Simulation summary

HSE06 hybrid DFT run on trigonal Ni2CuAl3 in P3m1 finished: calculated band gap = 0.00 eV
DFT (PBEsol) run on orthorhombic CsCaClBr2 in Cmcm finished: transverse speed of sound in a polycrystal = 1.643 km/s, elastic Debye temperature = 169.6 K
rev-vdW-DF2 run on monoclinic CuF3 in C2/m, applied [010]–[001] shear of +1.5% finished: magnetic moment = 0.50 μB/atom
r2SCAN meta-GGA run on cubic IrCo7 in Fm-3m finished: calculated band gap = 0.00 eV
SevenNet-0 (machine-learned potential) run on Hf7Rh6 in R-3m finished: formation energy = -0.68 eV/atom
DFT (PBEsol) run on V2CrMn in P4/mmm finished: elastic Debye temperature = 566.0 K
HSE06 hybrid DFT run on orthorhombic La2CdO4 in Cmce, constrained to the La2CuO4 lattice finished: onset of strong absorption (10 per μm) = 5.342 eV, reflectance at 589 nm = 14.62 %, refractive index at 589 nm = 2.238, extinction coefficient at 589 nm = 0.000, refractive index at 193 nm = 2.957, extinction coefficient at 193 nm = 0.730
HSE06 hybrid DFT run on orthorhombic ZnGeN2 in Pna2_1 finished: calculated smallest direct gap = 3.258 eV [experiment: band gap 3.3 eV (orthorhombic)]
r2SCAN meta-GGA run on orthorhombic Cu2ZnGeS4 in Ama2, (001) in-plane biaxial strain of -1% finished: median energy of the optical transitions = 4.973 eV, energy relative to the unstrained cell = 1.279 meV/atom, mean in-plane stress, positive in tension = -1.010 GPa
BLYP run on hexagonal Co3GaGe2 in P6/mmm finished: magnetic moment = 0.08 μB/atom
MACE-MPA-0 (machine-learned potential) run on triclinic Zn2As2O7 in P-1 finished: lowest optical phonon at the zone centre (negative if imaginary) = 57.73 cm⁻¹
SG4 run on beta-Sn in I41/amd, +2.4% uniaxial strain along [001] finished: volume = 26.9 Å³/atom [experiment: unstrained Sn (I41/amd): volume 27.06 Å³/atom (298 K, diffraction)]